Compound & Space group & System & Theory & Result & expt. \\
\hline
Cs3Li2ZnPSeS & Pmn21 & no spin & rev-vdW-DF2 & calculated least direct gap 1.73 eV & - \\
Sb$_3$ScTe$_6$ & R$\bar{3}$m & - & HSE06 hybrid DFT & calculated least direct gap 1.10 eV & - \\
Bi$_2$S$_2$Te & Pnma & - & HSE06 hybrid DFT & calculated least direct gap 0.95 eV & - \\
rock-salt BaO & Fm-3m & - & HSE06 hybrid DFT & calculated least direct gap 3.30 eV; calculated band gap with spin-orbit coupling 3.26 eV; density 6.02 g/cm³; energy above competing phases -498 meV/atom & smallest direct gap 3.98 eV (NaCl type, single crystal, 2 K, direct gap at X point), band gap 3.8 eV, density 5.992 g/cm³ \\
GdO$_{24}$Sc$_{15}$ & P1 & - & HSE06 hybrid DFT & calculated least direct gap 4.91 eV & - \\
CuKSe & P6$_3$/mmc & - & HSE06 hybrid DFT & calculated least direct gap 1.35 eV; calculated band gap with spin-orbit coupling 1.30 eV & - \\
1T-SnSe2 & P-3m1 & - & HSE06 hybrid DFT & calculated least direct gap 1.85 eV; calculated band gap with spin-orbit coupling 1.21 eV & smallest direct gap 1.62 eV (optical measurement), band gap 0.97 eV (trigonal, indirect) \\
chalcopyrite BeSnAs2 & I-42d & - & r2SCAN meta-GGA & calculated least direct gap 1.21 eV; calculated band gap with spin-orbit coupling 0.88 eV & - \\
Ca2Cd2As2Te & R-3m & - & HSE06+D3 & calculated least direct gap 1.61 eV; calculated band gap with spin-orbit coupling 1.40 eV; density 5.53 g/cm³; energy above competing phases 2 meV/atom & - \\
Mg4(CN2)N2 & Pnma & - & HSE06 hybrid DFT & calculated least direct gap 3.28 eV; density 2.74 g/cm³; energy above competing phases 77 meV/atom & - \\
GeInSbSi & Cc & - & HSE06 hybrid DFT & calculated least direct gap 0.78 eV & - \\
O$_{43}$Ti$_{17}$Y$_6$ & F$\bar{4}$3m & - & HSE06 hybrid DFT & calculated least direct gap 3.38 eV & - \\
Ga$_2$Hg$_3$S$_6$ & P3$_1$ & no spin & r2SCAN meta-GGA & calculated least direct gap 1.24 eV & - \\
AlGe$_2$Ir$_2$PdTe$_3$ & P2$_1$/c & - & HSE06 hybrid DFT & calculated least direct gap 0.23 eV & - \\
OsTeS & P213 & - & HSE06 hybrid DFT & calculated least direct gap 1.10 eV; calculated band gap with spin-orbit coupling 0.61 eV & - \\
AlInMgSb$_4$Sn & I$\bar{4}$ & no spin & r2SCAN+rVV10 & calculated least direct gap 0.88 eV & - \\
Br$_{14}$H$_8$N$_2$S$_{20}$ThW$_6$ & P$\bar{1}$ & - & HSE06+D3 & calculated least direct gap 2.96 eV; calculated band gap with spin-orbit coupling 2.89 eV; density 4.61 g/cm³; energy above competing phases 94 meV/atom & - \\
AcF$_5$Rb$_2$ & Cmcm & - & HSE06 hybrid DFT & calculated least direct gap 7.81 eV; calculated band gap with spin-orbit coupling 7.60 eV & - \\
HfS$_5$Y$_2$ & C2/m & - & HSE06 hybrid DFT & calculated least direct gap 2.58 eV; calculated band gap with spin-orbit coupling 2.36 eV; density 4.13 g/cm³; energy above competing phases 43 meV/atom & - \\
O$_6$RbTaTe & P2/c & - & HSE06 hybrid DFT & calculated least direct gap 4.26 eV; density 6.01 g/cm³; energy above competing phases -93 meV/atom & - \\
BLiS$_4$Zn$_2$ & Pmc2$_1$ & - & HSE06 hybrid DFT & calculated least direct gap 4.33 eV; density 3.29 g/cm³; energy above competing phases 16 meV/atom & - \\
Hf$_6$O$_{13}$Pb & P$\bar{1}$ & - & HSE06 hybrid DFT & calculated least direct gap 3.97 eV & - \\
NaSbTe$_2$ & Fd$\bar{3}$m & - & HSE06 hybrid DFT & calculated least direct gap 1.55 eV; calculated band gap with spin-orbit coupling 1.19 eV & NaSbTe2 (alloy, Fm-3m): band gap 0.47 eV \\
LiNZn & F$\bar{4}$3m & - & HSE06 hybrid DFT & calculated least direct gap 1.95 eV & band gap 1.91 eV (at an unstated temperature) \\
Bi$_5$FN$_4$O$_{19}$Pb & P1 & - & HSE06 hybrid DFT & calculated least direct gap 2.66 eV; calculated band gap with spin-orbit coupling 2.38 eV & - \\
Mg3CH3Br5 & P31m & - & HSE06 hybrid DFT & calculated least direct gap 5.63 eV; calculated band gap with spin-orbit coupling 5.54 eV & - \\
O$_2$Sc$_2$Te & I4/mmm & - & r2SCAN meta-GGA & calculated least direct gap 2.01 eV & - \\
defect chalcopyrite Al$_2$CdTe$_4$ & I$\bar{4}$ & - & HSE06 hybrid DFT & calculated least direct gap 2.58 eV & - \\
AgCu2TaTe4 & P-42m & - & HSE06 hybrid DFT & calculated least direct gap 2.25 eV; calculated band gap with spin-orbit coupling 1.54 eV & - \\
Hf$_3$O$_7$Sn & P2$_1$/c & - & r2SCAN meta-GGA & calculated least direct gap 2.92 eV & - \\
CuP$_{15}$ & P2$_1$/c & - & HSEsol & calculated least direct gap 1.98 eV; density 2.64 g/cm³; energy above competing phases 13 meV/atom & - \\
In$_2$O$_{19}$Zn$_{16}$ & Immm & - & HSE06 hybrid DFT & calculated least direct gap 2.31 eV & - \\